Computed values

compound & symmetry & system & measured & theory & remark & result \\
\hline
Y3CuO(130) surface & Cmcm, No. 63 & - & - & r²SCAN & - & specific surface energy 1.09 J m⁻² \\
Bi2TiO5 & Cmc21, No. 36 & wavelength: 589 & - & HSE & - & 589 nm refractive index calculated with the HSE06 hybrid functional 2.22; birefringence Δn (λ = 589 nm, HSE06 bands) 0.019 \\
Fe4Ti2O9 & P1, No. 1 & - & - & r²SCAN+U & - & incompressibility 192 GPa \\
Zn3TeSe2 & Imm2, No. 44 & - & - & HSE & - & net spin moment 0.00 Bohr magnetons per atom \\
ZrOTe & P4/nmm, No. 129 & temperature: 900, bands: hse06 & - & Boltzmann transport at a constant relaxation time (r²SCAN's bands fitted to HSE06's, with spin-orbit coupling) & - & undoped Seebeck coefficient at 900 K 310 μV K⁻¹ \\
MgFeSi2O6 & C2/c, No. 15 & - & - & r²SCAN+U & - & cell volume per atom 11.1 Å3/atom \\
Sc2NiSi(100) surface & P21/m, No. 11 & no spin & - & r²SCAN+rVV10 & - & specific surface energy 1.30 J m⁻² \\
Ni2TiIn & Fm-3m & - & - & phonons alone in PBEsol, at 300 K & - & 300 K mean free path of conduction electrons 1.9 nm \\
CsSbTeO6 & Imma, No. 74 & - & - & DD-RSH-CAM with spin-orbit coupling & - & calculated DD-RSH-CAM minimum direct gap minus fundamental gap 0.30 eV \\
GaAl4Sb5 & I-4 & (312) surface & - & r²SCAN+rVV10 & - & specific surface energy 0.75 J m⁻² \\
CdGa4O7 & C2/c, No. 15 & - & - & HSE & - & net spin moment 0.00 Bohr magnetons per atom \\
Sc2O2S & P-3m1 & (01-12) surface & - & r²SCAN & - & specific surface energy 0.97 J m⁻² \\
orthorhombic zinc germanium dinitride & Pna21, No. 33 & - & - & Boltzmann equation in r²SCAN & - & coherence fraction κC/(κP + κC) at 300 K from r2SCAN BTE calculations 0.00 %; ratio of largest to smallest principal lattice thermal conductivity at 300 K from the phonon Boltzmann equation at the r²SCAN level 1.07; smallest principal value of the lattice thermal conductivity tensor at 300 K from the Boltzmann transport equation with r²SCAN 61.88 W/(m K); r2SCAN BTE mode-averaged phonon linewidth normalized by frequency at 300 K 0.70 %; Tr(κL)/3 at 300 K from DFT (r2SCAN) and the Boltzmann transport equation 63.95 W/(m K) \\
Mg3Hg2Se5 & Imm2 & (100) surface & - & r²SCAN & - & specific surface energy 0.39 J m⁻² \\
Ag3ZrTe4(100) surface & P-43m, No. 215 & - & - & r²SCAN & - & specific surface energy 0.29 J m⁻² \\
CuPt-ordered In2SbAs & - & - & InAs0.50Sb0.50 (alloy, zinc blende, F-43m): band gap 0.11 eV (film, 5 K, magneto-infrared transmission) & r²SCAN+rVV10 & - & calculated electronic band gap 0.00 eV \\
Ba2OTe & P4/nmm, No. 129 & - & - & G₀W₀@r²SCAN (with r²SCAN's spin-orbit coupling added) & - & calculated lowest direct G₀W₀ quasiparticle gap including SOC 3.13 eV; lowest direct bandgap relative to the fundamental bandgap (one-shot GW with spin-orbit interaction) 0.00 eV \\
Ti2Sn & P63/mmc & - & - & rev-vdW-DF2 & - & ρ_calc 6.59 g/cm³; decomposition energy ΔEd (compound minus competing phases) 7 meV atom⁻¹; density of states at the Fermi level 0.33 per eV per atom \\
Cu8Be & I4/mmm, No. 139 & - & - & r²SCAN & - & incompressibility 162 GPa \\
SiS (silicon(II) sulfide) & Cmc21, No. 36 & (010) face & - & r²SCAN+rVV10 & - & VBM depth below vacuum 5.19 eV \\
Li3Sc5Te8 & R-3m & (01-15) surface & - & r²SCAN+rVV10 & - & specific surface energy 0.65 J m⁻² \\
CdSiAsP & I212121 & (102) surface & - & r²SCAN & - & VBM depth below vacuum 5.44 eV \\
LaPtCuSn2 & P21/m, No. 11 & - & - & r²SCAN & - & formation energy per atom -0.77 eV/atom \\
CaGa2Sb2O7 & R32 & - & - & ensemble Monte Carlo (on r²SCAN's valleys corrected by HSE06) & with couplings borrowed from higher states & electron drift mobility in the field direction from Monte Carlo simulation 13 cm2/V·s; average carrier energy for electrons under a 20 kV/cm applied field 0.039 eV; transient electron drift velocity averaged over the initial 50 nm at 20 kV/cm 0.03 10⁷ cm/s; electron drift velocity vd at E = 20 kV/cm 0.0252 10⁷ cm/s \\